pyrochlore Nd₂Pt₂O₇; GGA-PBEsol; lattice parameter a: 10.31 Å; vs lab value: a = 10.404 Å (diffraction)
ordered Hf₂In₀.₅Ga₀.₅N [P6̄m2], substitutional boron on the nitrogen site, 1 out of 8; GGA-PBEsol; DOS within ~0.4 eV of EF: 0.326 states/eV per atom
MgMn₂Cl₆ [C2/m], neutral interstitial copper atom, 36-atom supercell, referenced to the pure elements; BEEF-vdW (remark: not the ground state; doubtful: it includes the strain energy of another functional's geometry); defect formation energy: 2.36 eV
BaRuIrAs2 [I-4m2], (100) surface, 6.1 Å film; HSE; DOS within ~0.2 eV of EF: 0.334 states/eV per atom
Sc₄ZrNi₂Bi [Fmmm]; HSE; DOS within ~0.4 eV of EF: 0.616 states/eV per atom
(100) Co₂AgCu surface [I4/mmm], 5.3 Å slab; HISS (remark: doubtful: the cells may be in different spin or electronic states, so their differences needn't come from the stated change); maximum local spin moment: 2.375 μ_B
(110) Zr₈C₃N₂ surface [C2/m], 16.7 Å slab; r2SCAN+SOC (remark: doubtful: it includes the strain energy of another functional's geometry); surface energy per unit area: 2.16 J/m^2
rhombohedral NdOF [R-3m]; optB86b-vdW+U; maximum local spin moment: 2.836 μ_B
Ti₂Pd₂GaSb [I4̄2d]; HSE; effective mass of electrons: 0.78 m_0
(110) Sr₆GeN₂ surface [C2/m], 9.5 Å slab; r²SCAN; nearest-neighbor distance averaged over all atoms: 2.598 Å; film thickness measured between the outermost atomic centers: 8.413 Å; closest atom–atom distance: 2.434 Å
MgV₂O₄ [I4₁/amd], substitutional bismuth on the magnesium site, 1 out of 4; HSE (remark: not the ground state); DOS within ~0.4 eV of EF: 0.032 states/eV per atom; degree of spin polarisation around EF: 99.99 %; total spin moment ms of the cell: 17 μ_B; maximum local spin moment: 1.839 μ_B
(112̄0) V₆WO₁₂ surface [R3̄], 8.9 Å slab; r2SCAN+rVV10; electron affinity (EA): 3.66 eV
ZrNiSi [P6₃mc]; r²SCAN; DOS within ~0.2 eV of EF: 0.240 states/eV per atom
(101̄0) C14 Laves phase UNi₂ surface, 8.4 Å slab; GGA-PBEsol; surface energy per unit area: 2.24 J/m^2
ordered Sc₀.₂Al₀.₈N [Cm], substitutional silicon on the nitrogen site (site 4 of 5), 1 out of 15; HSE; theoretical HOMO-LUMO energy gap ΔEHL: 1.209 eV; total spin moment ms of the cell: 1 μ_B; maximum local spin moment: 0.275 μ_B
Zn₇S₅SeTe [R3m], neutral sulfur self-interstitial, 42-atom supercell, referenced to the pure elements; HSE (remark: doubtful: it includes the strain energy of another functional's geometry); defect formation energy: 1.51 eV
LaTl₂BiSe₄ [P2/m]; PET-OMat-S (machine-learned potential); Debye temperature from elastic wave velocities: 165.8 K
cherepanovite (RhAs), (100) facet, 11.2 Å slab; r²SCAN; surface energy per unit area: 1.61 J/m^2
AgIBr₂ [C2/m]; GGA-PBEsol; theoretical minimum direct band gap: 0.305 eV
RhPt₂B [Pmmn], neutral platinum vacancy, 32-atom supercell; GGA-PBEsol; DOS within ~0.4 eV of EF: 0.705 states/eV per atom
(100) ordered PbSnS₁.₅Te₀.₅ surface [P1̄], 20.7 Å slab; HSE (remark: doubtful: the cells may differ in a second way, such as a distortion that only some of them made, so their differences needn't come from the stated change); theoretical minimum direct band gap: 0.562 eV
SrPbBaBN₃ [I4/mmm]; GGA-PBEsol; average volume per atom: 18.5 Å^3/atom
(100) ordered Mg₀.₅Zn₀.₅O surface [P4/nmm], 4.5 Å slab; HSE; electron affinity (EA): 3.66 eV
NaCd4P3 [R-3m], (11-20) surface, 6.5 Å film; TM (remark: doubtful: the gap is so narrow that the bands may be crossed or inverted); theoretical energy band gap: 0.11 eV; vs lab value: NaCd4P3 (R-3m): band gap 1.0 eV (nanostructure, diffuse reflectance)
La₂Ni₃Pd₃Au [Cm]; r²SCAN; average bond length from Pd to its 11 closest atoms: 2.901 Å; average bond length from Au to its 11 closest atoms: 2.908 Å
As₅P [Aem2], substitutional selenium on the phosphorus site, 1 out of 6; rev-vdW-DF2; lattice parameter a: 12.98 Å; lattice parameter b: 3.717 Å; c: 11.00 Å; mean distance between the dopant and its 3 nearest neighbours: 2.582 Å; relative change in volume per atom: -0.416 %
CsAuF₄ [C2/m], substitutional platinum on the gold site (site 2 of 2), 1 out of 4; WC; theoretical HOMO-LUMO energy gap ΔEHL: 0.000 eV
Hf₃NbAl₂C₂ [P3m1], substitutional germanium on the aluminum site (next to 6 Al, 3 Hf and 3 Nb), 1 out of 8; MS-B86bl (remark: doubtful: it includes the strain energy of another functional's geometry); substitution energy E_sub: -0.43 eV
ordered Sr₀.₅Ca₀.₅O [P4/mmm], neutral calcium self-interstitial, 32-atom supercell, referenced to the pure elements; GGA-PBEsol; defect formation energy: 5.53 eV
Tb₂O₂Te [I4/mmm]; GGA-PBEsol; DOS within ~0.2 eV of EF: 3.238 states/eV per atom; degree of spin polarisation around EF: -100 %; maximum local spin moment: 5.788 μ_B
ordered In₀.₇₅Ga₀.₂₅P [Pmm2], neutral gallium vacancy, 32-atom supercell, referenced to the pure elements; PET-OMat-S+D3(BJ) (machine-learned potential); defect formation energy: 4.28 eV
LaPtGa3 [I4mm], (100) surface, 4.3 Å film; r²SCAN; workfunction: 4.12 eV